Computed values

At the HSE06 hybrid DFT level, LiBO₂ (Cmc2₁) shows a calculated least direct gap of 7.06 eV. Experiment gives LiBO2 (P21/c) an optical gap of 7.56 eV (vacuum-UV transmission cutoff).
According to r2SCAN meta-GGA, KLiSe (P4/nmm) has a density of 2.84 g/cm³, an energy above competing phases of -48 meV/atom and a cohesive energy of 3.06 eV/atom.
At the r²SCAN+U level, Mn₇O₈ (P4̄2m) shows an energy of formation of -1.84 eV/atom.
According to r2SCAN meta-GGA, MnSe (P63mc) has a density of 4.44 g/cm³, an energy above competing phases of -201 meV/atom and a cohesive energy of 3.82 eV/atom. As measured, MnSe (Fm-3m) has a density of 5.55 g/cm³ (288 K). As measured, MnSe (α, Fm-3m) has a cohesive energy of 697.5 kJ/mol (298 K, mass spectrometry).